According to HSE06@PBE, Zn4TeSe2S [P-42m, no. 111] has a computed largest gap near EF of 2.018 eV and a computed energy gap between occupied and unoccupied states of 2.018 eV.

According to LAK, Sb incorporated on the C sublattice in alpha-cristobalite-like CO2 (25% Sb) has a computed largest gap near EF of 2.691 eV and a computed energy gap between occupied and unoccupied states of 0.749 eV.

At the PBE level, pyrargyrite (Ag3SbS3) [R3c, no. 161] shows a computed largest gap near EF of 0.945 eV and a computed energy gap between occupied and unoccupied states of 0.945 eV. When it is measured, the band gap is 1.84 eV (pyrargyrite, powder, diffuse reflectance spectroscopy).

At the PBE+D3(BJ) level, Ge incorporated on the Sb sublattice (site 3 of 3) in BiSb3S3Te3 [Cm, no. 8] (1 in 9) shows a computed largest gap near EF of 0.613 eV and a computed energy gap between occupied and unoccupied states of 0.000 eV.

At the HSE06@PBE level, Ga5AlN6 [P3m1, no. 156] shows a computed largest gap near EF of 3.492 eV and a computed energy gap between occupied and unoccupied states of 3.492 eV.

According to HSE06@PBE, Al4Te2SeS [Pm, no. 6] (under +0.5% of biaxial strain in the (100) plane (on the ordered crystal's own axes)) has a computed largest gap near EF of 2.109 eV and a computed energy gap between occupied and unoccupied states of 2.109 eV.

At the PBEsol level, the neutral Li interstitial in ordered AlP0.5As0.5 [P-4m2, no. 115] (64-atom cell) shows a computed largest gap near EF of 1.109 eV and a computed energy gap between occupied and unoccupied states of 0.000 eV.

At the r2SCAN+rVV10 level, a neutral N vacancy (site 2 of 8) in Ge2SiN4 [Pm] (42-atom cell) shows a computed largest gap near EF of 1.073 eV and a computed energy gap between occupied and unoccupied states of 0.968 eV.

According to LDA, a two-dimensional structure of As2Te3 has a computed largest gap near EF of 1.275 eV and a computed energy gap between occupied and unoccupied states of 1.275 eV.

According to PBE, ordered Ga0.5In1.5O3 [R3, no. 146] has a computed largest gap near EF of 1.428 eV and a computed energy gap between occupied and unoccupied states of 1.428 eV.

According to PBE, Sc4InN5 [I4/m] has a computed largest gap near EF of 0.974 eV and a computed energy gap between occupied and unoccupied states of 0.974 eV.

At the r²SCAN level, Cs incorporated on the Rb sublattice in Rb2ZnNiCl6 [P-3, no. 147] (1 in 6) shows a computed largest gap near EF of 2.487 eV and a computed energy gap between occupied and unoccupied states of 2.487 eV.

According to LAK, chalcopyrite ZnGeP2 has a computed largest gap near EF of 1.789 eV and a computed energy gap between occupied and unoccupied states of 1.789 eV. Experiment gives it a band gap of 2.0 eV (single crystal, absorption edge and electroreflectance).

At the PBE0 level, GeSi2N4 [Pm, no. 6] shows a computed largest gap near EF of 6.030 eV and a computed energy gap between occupied and unoccupied states of 6.030 eV.

At the B3LYP level, a neutral missing In atom in ordered InSb0.25P0.75 [P-43m, no. 215] (32-atom cell) shows a computed largest gap near EF of 0.581 eV and a computed energy gap between occupied and unoccupied states of 0.000 eV.

According to LDA, ordered Ge0.5Si0.5O2 [I4_1md, no. 109] has a computed largest gap near EF of 3.005 eV and a computed energy gap between occupied and unoccupied states of 3.005 eV.

According to PBEsol, InAl5Sb6 [C222] has a computed largest gap near EF of 1.039 eV and a computed energy gap between occupied and unoccupied states of 1.039 eV.

At the HSE06@PBE level, neutral Zn on the Mg site (site 2 of 3) in ordered Mg0.5Zn0.5Se [P3m1, no. 156] (36-atom cell) shows a computed largest gap near EF of 2.618 eV and a computed energy gap between occupied and unoccupied states of 2.618 eV.

According to optB86b-vdW, B substituting for Si (site 6 of 9) in GeSi9 [Cm] (11.1% B) has a computed largest gap near EF of 0.211 eV and a computed energy gap between occupied and unoccupied states of 0.000 eV.

According to PBE+D3, B incorporated on the C sublattice in 2H-SiC [P6_3mc, no. 186] (under -0.75% of biaxial strain in the (0001) plane, 1 in 18) has a computed largest gap near EF of 1.783 eV and a computed energy gap between occupied and unoccupied states of 0.000 eV. When undoped SiC (2H, P63mc) is measured, the band gap is 3.2 eV.

At the RPBE level, Cl incorporated on the Br sublattice in SrHBr [P4/nmm, no. 129] (1 in 16) shows a computed largest gap near EF of 4.111 eV and a computed energy gap between occupied and unoccupied states of 4.111 eV.

According to r²SCAN, a neutral H interstitial in MgO [F-43m] (32-atom cell) has a computed largest gap near EF of 4.138 eV and a computed energy gap between occupied and unoccupied states of 0.000 eV. As measured, undoped MgO (Fm-3m) has a band gap of 7.8 eV.

At the HSE06@PBE level, reidite (ZrSiO4) [I4_1/a, no. 88] shows a computed largest gap near EF of 6.346 eV and a computed energy gap between occupied and unoccupied states of 6.346 eV. Experimentally, ZrSiO4 (amorphous) has a band gap of 6.0 eV.

According to vdW-DF, a neutral missing Cl atom in elpasolite Cs2AgInCl6 (30-atom cell) has a computed largest gap near EF of 0.714 eV and a computed energy gap between occupied and unoccupied states of 0.000 eV.